Simulation summary

- Pb2SSe (Pm), Cl substituting for S (site 2 of 3), 1 in 6: r2SCAN meta-GGA computed largest gap near EF 0.295 eV, computed energy separation between the highest filled and lowest empty states 0.000 eV [experiment: undoped PbS0.5Se0.5 (alloy, Fm-3m): band gap = 0.33 eV (300 K)]
- Ba3Lu4O9 (R32): DFT (PBEsol) volume 15.9 Å^3/atom [experiment: Ba3Lu4O9 (R3): volume = 16.24 Å³/atom (diffraction)]
- BaAg₂BiAs (P4/nmm), (100) face, slab thickness = 7.0 Å: HSEsol computed bandgap 0.00 eV
- TiVO₄ (Pmc2₁): LDA+U magnetization M 0.17 Bohr magnetons per atom
- ordered In₀.₇₅Ga₀.₂₅Se₀.₇₅S₀.₂₅, Zn substituting for Ga (Zn_{Ga}) in a sheet, 1-in-4 replacement: r2SCAN+rVV10 conduction band minimum below the vacuum level 5.59 eV
- Mn₂Fe₅ (P1̄): HSE12s D(E) averaged from about 0.4 eV below to about 0.4 eV above EF 0.370 states/eV per atom, spin polarization ratio near the Fermi energy -33.72 %, maximum local spin moment 4.065 μ_B
- Ga₃AlN₃P (R3m), As substituting for N (As_{N}), 1-in-12 replacement: HSE06 hybrid DFT (remark: doubtful: it includes the strain energy of another functional's geometry) substitutional energy 1.04 eV
- ZnSnBiSb (Cc): AM05 computed bandgap 0.00 eV
- V₅Al₃ (I4/mmm): DFT (PBEsol) (remark: doubtful: the cell is unstable against strain in DFT) C11 167.2 GPa, C12 201.5 GPa, C13 115.6 GPa, C33 276.4 GPa, C44 98.36 GPa
- IrPt2 (P-3m1): DFT (PBEsol) volume 14.7 Å^3/atom
- Y₅PtZn₄ (P4/mmm): BEEF-vdW D(E) averaged from about 0.2 eV below to about 0.2 eV above EF 0.880 states/eV per atom
- Na2TcI6 (R-3): rVV10 D(E) averaged from about 0.2 eV below to about 0.2 eV above EF 1.218 states/eV per atom, Hill-averaged shear modulus GH 7.69 GPa, E_Hill 20.34 GPa, C11 29.49 GPa, C12 15.19 GPa, C13 13.14 GPa
- NiTaO4 (I41md), (110) surface, 7.0 Å film: N12-SX computed bandgap 2.17 eV
- LaZnPO (P4/nmm): HSE06 hybrid DFT formation energy -2.01 eV atom⁻¹
- MgMn4O8 (C2), N substituting for O (site 4 of 4), 1 in 16: PBEsol+DMFT highest long-lived on-site d-electron moment in the paramagnetic (PM) phase 3.849 μ_B, largest unscreened (instantaneous) d-shell local moment 3.938 μ_B
- HfV₈Mo₃ (P3m1), neutral Mo vacancy defect (Va_{Mo}) (next to 4 Mo and 12 V), 36 atoms per supercell: r2SCAN meta-GGA D(E) averaged from about 0.4 eV below to about 0.4 eV above EF 1.022 states/eV per atom
- Sc₂MnS₄ (C2/m), Fe substituting for Mn (Fe_{Mn}), 1-in-4 replacement: HSE06 hybrid DFT computed largest gap near EF 2.100 eV, computed energy separation between the highest filled and lowest empty states 2.100 eV, net spin magnetisation per cell 1 μ_B, maximum local spin moment 4.538 μ_B
- BaIrP (P2₁3), neutral Ba vacancy defect (Vac_{Ba}), 48-atom simulation cell, with respect to the elemental phases: r2SCAN meta-GGA E_f 3.57 eV
- HfVSe₄ (P2₁/m), ultrathin sheet, 1 layer thick: rVV10 D(E) averaged from about 0.2 eV below to about 0.2 eV above EF 0.386 states/eV per atom, spin polarization ratio near the Fermi energy 72.24 %, maximum local spin moment 1.174 μ_B
- Hf₂ZrIr₉ (P4/mmm): DFT-LDA D(E) averaged from about 0.4 eV below to about 0.4 eV above EF 0.745 states/eV per atom
- Y₆AuAg₅ (P2/m), (001) face, slab thickness = 7.6 Å: r2SCAN meta-GGA computed bandgap 0.00 eV
- Mg₂SiTe₄ (I4̄2m), Sb substituting for Te (Sb_{Te}), 1-in-20 replacement: r2SCAN meta-GGA net spin magnetisation per cell 1 μ_B, maximum local spin moment 0.321 μ_B
- BaAu₂Ga₂ (I4/mmm), (100) face, slab thickness = 6.8 Å: WC D(E) averaged from about 0.2 eV below to about 0.2 eV above EF 0.523 states/eV per atom
- V2Te (P4/nmm), N substituting for Te, 1 in 8: r2SCAN+SOC D(E) averaged from about 0.4 eV below to about 0.4 eV above EF 0.737 states/eV per atom
- Ta₃NbC₅ (Cm): mBEEF (remark: doubtful: it includes the strain energy of another functional's geometry) formation energy -0.11 eV atom⁻¹
- KSrBr₃ (Cmcm): vdW-DF-C09 directionally averaged hole effective mass (harmonic mean) 1.259 m_e
- InBi (P63mc), (11-20) surface, 7.1 Å film: r2SCAN meta-GGA VBM depth below vacuum 4.68 eV
- BaAgIn6 (P4/mmm), Pt substituting for Ag, 1 in 4: BLYP (remark: doubtful: it includes the strain energy of another functional's geometry) substitutional energy -0.97 eV
- Pt2CoNiGa2 (P-1): HSE06 hybrid DFT D(E) averaged from about 0.4 eV below to about 0.4 eV above EF 0.257 states/eV per atom, spin polarization ratio near the Fermi energy -7.04 %, maximum local spin moment 1.901 μ_B
- Sr5Ge2Si (I4/mcm), Ga substituting for Si, 1 in 4: r2SCAN meta-GGA cell length a 8.147 Å, unit-cell edge length c 15.90 Å, mean dopant-site bond length (CN = 8) 3.509 Å, change in average atomic volume 0.839 %
- RbTbS₂ (R3̄m), Cs substituting for Rb (Cs_{Rb}), 1-in-7 replacement: DFT (PBEsol) cell length a 4.042 Å, unit-cell edge length c 22.82 Å, mean dopant-site bond length (CN = 6) 3.335 Å, change in average atomic volume 0.976 %
- FeNi2 (Cmcm), (001) surface, 5.2 Å film: DFT (PBEsol) γ_surf 2.71 J/m²